First-principles data

SrCaZnBiAs [Cmc21] by the Wannier-Mott model (on r²SCAN's masses and permittivity) => excitonic binding energy E_B from the Mott–Wannier model 0.007 eV, Wannier-Mott exciton radius 92.4 Å
ScSn5 [Cmcm, no. 63], wavelength: 633, thickness: 10 by PBEsol, from the optical spectrum => ω_p,intra 5.85 eV
MgPdPt3In3 [R-3m, no. 166], wavelength: 633, thickness: 10 by PBEsol, for the best-conducting or the mean polarisation (remark: above a zero of ε1 at 3.92 eV that is too damped to count) => ħω_p of the lowest plasmon (most conductive polarisation or polarisation average) 13.57 eV
Cs2AgCl4 [I4/mmm, no. 139] by vdW-DF3-opt2 => D_calc 3.90 g cm⁻³, E_hull (compound itself excluded from the hull) 19 meV/atom, density of states at the Fermi energy 0.45 per eV per atom
Zr2S3 [C2/m, no. 12] by DFT (r2SCAN) => D_calc 4.51 g cm⁻³, E_hull (compound itself excluded from the hull) -12 meV/atom, atomization energy per atom 5.92 eV per atom, density of states at the Fermi energy 0.47 per eV per atom [observed: Zr2S3 (phase not stated): density = 4.29 g/cm³]
AgScOBr [Pmmn, no. 59] by r²SCAN+rVV10, for the best-conducting or the mean polarisation => photon energy at which the imaginary part of the interband dielectric function reaches 1 (highest-conductivity polarization or polarization average) 4.05 eV, ħω_p of the lowest plasmon (most conductive polarisation or polarisation average) 1.99 eV
Sr2Mg2Hg [Immm, no. 71] by DFT (r2SCAN) => calculated bandgap 0.0 eV
LaNiAsH [P3m1] by DFT (r2SCAN) => r2SCAN resistivity of a square wire of width 8 nm at 300 K 31.0 uOhm cm
La2SbN [P4/nmm, no. 129] by r²SCAN+rVV10 => mean atomic volume 27 Å³ per atom
CaIrGeH [P4/nmm, no. 129] by DFT (r2SCAN) => lowest principal value of ρ_e-ph at 300 K from the r2SCAN functional 22.57 uOhm cm, maximum-to-minimum directional resistivity ratio from the r²SCAN functional 2.51, r2SCAN electron-phonon resistivity at 77 K in the Ziman approximation 4.85 uOhm cm, temperature coefficient of the phonon-limited resistivity at 300 K in r2SCAN 0.37 % per K, Drude scattering time τ at 300 K 18.8 fs, r2SCAN plasma frequency 3.03 eV
silica [I-42d, no. 122] by r²SCAN+D4 => mean atomic volume 15 Å³ per atom [observed: SiO2 (P3221): volume = 12.55 Å³/atom (diffraction)]
(HF)3(NF3) [R3, no. 146] by r²SCAN+rVV10 => calculated bandgap 7.5 eV
cubic boron arsenide by hybrid DFT (HSE06) => calculated smallest direct band-gap energy E_g,dir 4.11 eV, calculated electronic band gap E_g with SOC included 1.75 eV, D_calc 5.24 g cm⁻³, E_hull (compound itself excluded from the hull) 14 meV/atom [observed: smallest direct gap = 4.12 eV (298 K, ellipsometry), band gap = 1.83 eV (zincblende, single crystal, UV-Vis transmission), density = 5.22 g/cm³]
SrAu2Hg [Fm-3m, no. 225] by DFT (r2SCAN) => net magnetic moment μ 0.0 Bohr magnetons per atom
K2PbO3 [Cmc21] by r²SCAN+rVV10 => formation energy -1.4 eV per atom
SrGaSn [P63/mmc, no. 194] by r²SCAN+rVV10 => calculated bandgap 0.0 eV
Nb3Se5Br7 [P21/m, no. 11] by hybrid DFT (HSE06) => calculated smallest direct band-gap energy E_g,dir 1.97 eV
NdEuAlO4 [I4mm, no. 107] by a learned potential, at 300 K with vibrations, on a structure that the potential relaxed and DFT didn't => mean atomic volume at T = 300 K from a machine-learned force field with lattice vibrations 12.24 Å³ per atom
BaNdO(BO3) [Pm] by DFT (r2SCAN) (remark: 4f moments left out) => net magnetic moment μ 0.0 Bohr magnetons per atom
NaLi5Sn2 [I-42d] by DFT (r2SCAN) => minimum ħω_p over polarizations 3.63 eV, flat-surface solar absorptance 39 %, −ε_1/ε_2 at 633 nm 0.00, reflectance R at λ = 633 nm 17 %, polarization contrast in reflectance at 633 nm 20 points, principal plasma energy ratio ħω_p,mid/ħω_p,max 0.86
Nb4CoBe [F-43m, no. 216] by DFT (r2SCAN) => formation energy 0.1 eV per atom
ZrH3 [Fm-3m] by DFT (r2SCAN) => D_calc 5.55 g cm⁻³, atomization energy per atom 3.46 eV per atom, density of states at the Fermi energy 0.369 per eV per atom
ZrPdSn [F-43m] by DFT (r2SCAN) => total (electronic + ionic) dielectric constant 22
ZnGa2P4 [C2/c, no. 15] by DFT (r2SCAN) => D_calc 3.95 g cm⁻³, E_hull (compound itself excluded from the hull) 23 meV/atom, atomization energy per atom 3.38 eV per atom